{"formula": "monoclinic O2IF", "sg": "Cc", "xc": "rev-vdW-DF2", "remark": "doubtful: it relaxed to a cell whose proportions differ from the given one's by over 8%", "orientationally averaged effective hole mass (harmonic average) [m0]": 2.159}
{"formula": "trigonal Hf2Zr3N4", "sg": "P-3m1", "case": "at a pressure of 3 GPa", "xc": "MACE-MPA-0 (machine-learned potential)", "atomic volume [Å³/atom]": 13.1}
{"formula": "Ca2FeBiO6", "sg": "C2/m", "xc": "r2SCAN", "remark": "not the ground state", "enthalpy of formation [eV/atom]": -2.11}
{"formula": "trigonal BaMoSbO6", "sg": "P-31c", "xc": "PBEsol+DMFT", "calculated bandgap [eV]": 0.00}
{"formula": "Y4Sn3Si5", "sg": "C2", "xc": "HSE06", "calculated bandgap [eV]": 0.00}
{"formula": "monoclinic C5H4N2O2", "sg": "P21/m", "case": "uniaxial strain ∥ [010]: -3%", "expt.": "unstrained C5H4N2O2 (P21/m): volume 10.17 Å³/atom (293 K, diffraction)", "xc": "r2SCAN+D3(BJ)-ATM", "atomic volume [Å³/atom]": 9.3}
{"formula": "triclinic Ag2ScAlSTe3", "sg": "P1", "xc": "LDA", "remark": "doubtful: it includes the strain energy of another functional's geometry", "enthalpy of formation [eV/atom]": -0.51}
{"formula": "cubic TiIrRhCd", "sg": "F-43m", "xc": "r2SCAN", "calculated bandgap [eV]": 0.00}
{"formula": "tetragonal MnFeNi6", "sg": "P4/mmm", "case": "applied [110]–[001] shear of +2.4%", "xc": "PBEsol", "electronic DOS in a window of about ±0.4 eV centered on the Fermi energy [states/eV per atom]": 0.928, "spin polarization ratio near the Fermi energy [%]": -16.10, "largest on-site spin moment [Bohr magnetons]": 3.180, "E(ε) − E(0) [meV/atom]": 2.926, "τ_shear [GPa]": 3.606}
{"formula": "TiCu2Al", "sg": "P63/mmc", "xc": "WC", "electronic DOS in a window of about ±0.2 eV centered on the Fermi energy [states/eV per atom]": 0.445}
{"formula": "C10H8Br2Fe", "sg": "P21", "case": "at 1 GPa", "xc": "rVV10", "calculated bandgap [eV]": 2.56}
{"formula": "orthorhombic Ag2ZnF4", "sg": "Aem2", "xc": "r2SCAN", "remark": "doubtful: it includes the strain energy of another functional's geometry", "enthalpy of formation [eV/atom]": -1.62}
{"formula": "Mo3Ga2", "sg": "P4/mbm", "case": "on the lattice of Mo3Al2", "xc": "LAK", "electronic DOS in a window of about ±0.2 eV centered on the Fermi energy [states/eV per atom]": 0.687}
{"formula": "hexagonal AuInO2", "sg": "P63/mmc", "xc": "MACE-MPA-0 (machine-learned potential)", "enthalpy of formation [eV/atom]": -1.11}
{"formula": "tetragonal Ca2Cu2ZnO2S2", "sg": "I4/mmm", "case": "+3% (100) biaxial strain, out-of-plane dimension fixed", "xc": "PBEsol", "orientationally averaged effective hole mass (harmonic average) [m0]": 0.706, "E(ε) − E(0) [meV/atom]": 14.96, "average in-plane stress (tensile positive) [GPa]": 5.417}
{"formula": "rhombohedral RbMg4P3", "sg": "R-3m", "xc": "HSE06", "calculated bandgap [eV]": 1.91}